## C20H12F2N4O4 (#15), (100) in-plane biaxial strain of +1.5%
HSE06+D3(BJ) results
calculated minimum direct energy gap: 2.525 eV

## Rb2CaF2I2 (#139)
HSE06 hybrid DFT results
calculated minimum direct energy gap: 5.313 eV

## enargite-type Cu3PSe4, (001) in-plane biaxial strain of -3%
HSE06 hybrid DFT results
calculated minimum direct energy gap: 1.292 eV
expt.: unstrained Cu3PSe4 (Pmn21): band gap 1.35 eV (optical band gap)

## Y6AlN7 (#139)
mBEEF results
calculated minimum direct energy gap: 0.703 eV

## CdZrF6 (R-3)
r2SCAN meta-GGA results
calculated minimum direct energy gap: 6.984 eV

## InAl7As7P (Cm), -3% biaxial strain in the (100) plane
r2SCAN meta-GGA results
calculated minimum direct energy gap: 1.451 eV

## Sr3SnGe5P6 (Cm)
SCAN results
calculated minimum direct energy gap: 0.470 eV

## InGaZnO4 (#160)
HSE06 hybrid DFT results
calculated minimum direct energy gap: 3.007 eV
expt.: InGaZnO4 (R-3m): band gap 3.5 eV (single crystal)